First-principles data

- ordered Cd$_{0.25}$Zn$_{0.75}$S(11-20) surface [R3m, #160], 9.6 Å slab: r2SCAN surface energy σ 0.44 J/m2
- Ti$_3$RuPd$_4$ [P4/mmm, #123], neutral Ti antisite on the Ru site, 32 atoms/cell: SOGGA average DOS within approximately ±0.4 eV of the Fermi level 0.723 states/eV per atom
- Sc$_2$MgS$_4$ thiospinel: LDA mean atomic volume 20.6 A^3/atom [experimental value: volume = 21.43 Å³/atom (diffraction)]
- iridium (Ir) [C2/m, #12], neutral interstitial N atom, relative to the pure elements, supercell of 27 atoms: PBEsol formation enthalpy 3.11 eV
- HfSn$_2$S$_2$Se$_4$, neutral Se monovacancy (next to 2 Hf and 1 Sn) in a sheet, 27 atoms/cell: SCAN+rVV10 E$_{vac}$ − E$_{VBM}$ 6.04 eV
- Ag$_3$AuHg$_2$O$_8$ [P-1, #2]: r2SCAN mean atomic volume 13.0 A^3/atom
- VNbO$_4$(110) surface [C2/c, #15], 8.8 Å slab: PBEsol average DOS within approximately ±0.2 eV of the Fermi level 0.512 states/eV per atom, spin polarisation of the electronic states near the Fermi level 73.22 %, maximum site-projected spin moment 1.393 Bohr magnetons
- KRhSe$_2$(10-10) surface [P-3m1, #164], 9.9 Å slab: LDA (remark: doubtful: it includes the strain energy of another functional's geometry) surface energy σ 0.64 J/m2
- Bi$_2$Si$_3$O$_9$ [P6$_3$/m, #176], Se-on-O substitution (next to 2 Si), 1 out of 18: HSE06 (remark: doubtful: it includes the strain energy of another functional's geometry) ΔE$_{sub}$ 4.79 eV
- Co$_9$AgCu$_2$ [C2/m, #12], Mn-on-Cu substitution, 1 out of 8: PET-OMat-S (machine-learned potential) ΔE$_{sub}$ -0.20 eV
- Pt$_3$Pd$_{13}$ [Amm2, #38], neutral Pd monovacancy (site 1 of 7), 32 atoms/cell: HSE06 average DOS within approximately ±0.4 eV of the Fermi level 1.168 states/eV per atom
- Sc$_5$Te$_8$ [C2/m, #12], Se-on-Te substitution (site 2 of 3), 1 out of 16: LAK average DOS within approximately ±0.4 eV of the Fermi level 0.284 states/eV per atom
- Co$_3$PdNi$_2$(11-20) surface [P-6m2, #187], 3.8 Å slab: r2SCAN calculated E$_g$ 0.00 eV
- NbRhAu [I4mm], (110) surface, 11.9 Å film: LDA (remark: doubtful: it includes the strain energy of another functional's geometry) surface energy σ 2.10 J/m2
- GaAl$_4$P$_2$As$_3$ [Cm, #8], Zn-on-Al substitution (site 3 of 4), 1 out of 12: OFR2 (remark: doubtful: it includes the strain energy of another functional's geometry) ΔE$_{sub}$ 1.38 eV
- Au$_3$InSnBi [R3, #146]: HSE06 average DOS within approximately ±0.4 eV of the Fermi level 0.362 states/eV per atom
- Mg$_6$AuZn [I4/mmm, #139]: vdW-DF-C09 average DOS within approximately ±0.2 eV of the Fermi level 0.345 states/eV per atom
- LaAuInGa$_2$, thin film exposing the (100) face, ~9 Å thick ({100} of the parent tetragonal lattice), outermost Ga replaced by Al: r2SCAN average DOS within approximately ±0.2 eV of the Fermi level 0.614 states/eV per atom
- TaNb8, (100) film, about 10 Å thick, with Cr for the outermost Nb: r2SCAN (remark: doubtful) average DOS within approximately ±0.2 eV of the Fermi level 1.096 states/eV per atom
- Pb$_4$SnSe$_2$Te$_3$(100) surface [I4mm, #107], 8.9 Å slab: WC E$_{vac}$ − E$_{VBM}$ 4.45 eV
- Ti2Pt3Zn2 [R-3m], (0001) surface, 6.6 Å film: HSE06 calculated E$_g$ 0.00 eV
- Nb$_6$CP$_2$ [C2/m, #12]: r2SCAN+SOC average DOS within approximately ±0.2 eV of the Fermi level 0.428 states/eV per atom
- Sc$_2$In$_3$AlN$_6$ [Cm, #8], neutral N interstitial, 24 atoms/cell: r2SCAN maximum change in position of a host atom 0.635 Å
- RbKNaSb [P-3m1, #164], Bi-on-Sb substitution, 1 out of 8: PBEsol+D3(BJ) (remark: doubtful: it includes the strain energy of another functional's geometry) ΔE$_{sub}$ 0.17 eV
- Sn5Ge3Si4 [Pm], P substituting for Si (next to 2 Ge and 2 Si), 1 in 8: r2SCAN lattice constant a 7.311 Å, unit cell dimension b 4.251 Å, lattice parameter c 10.24 Å, average of the 4 shortest interatomic distances from the doping site 2.459 Å, lattice volume change on a per-atom basis 0.155 %
- Ir$_2$Sn$_3$(010) surface [C2/c, #15], 6.0 Å slab: HSE06 average DOS within approximately ±0.2 eV of the Fermi level 0.307 states/eV per atom
- NaRuBi$_2$O$_6$(001) surface [P2$_1$/c, #14], 12.0 Å slab: PBEsol (remark: not the ground state) calculated E$_g$ 0.00 eV
- HfAg$_3$S$_4$ [P-43m, #215], neutral Hf monovacancy, relative to the pure elements, supercell of 32 atoms: HSE06 (remark: doubtful: it includes the strain energy of another functional's geometry) formation enthalpy 9.26 eV
- HgZn$_5$S$_4$Te$_2$ [R3, #146], Cl-on-S substitution (site 1 of 2), 1 out of 8: DD-r2SCANH calculated widest band gap in the vicinity of the Fermi level 0.641 eV, calculated highest occupied to lowest unoccupied eigenvalue gap 0.564 eV, net μ$_{spin}$ per cell 1 Bohr magnetons, maximum site-projected spin moment 0.307 Bohr magnetons
- SnSi$_2$N$_4$ [Cc, #9], neutral Sn monovacancy, 28 atoms/cell: r2SCAN (remark: doubtful) maximum site-projected spin moment 0.606 Bohr magnetons
- TiMn4Sn [F-43m], neutral Ti-on-Mn antisite, 24-atom cell, from the pure elements: r2SCAN (remark: doubtful: it includes the strain energy of another functional's geometry) formation enthalpy -0.08 eV
- CrNi$_5$ [P4/mmm, #123]: HSE06 average DOS within approximately ±0.2 eV of the Fermi level 0.452 states/eV per atom, spin polarisation of the electronic states near the Fermi level -26.23 %, maximum site-projected spin moment 2.597 Bohr magnetons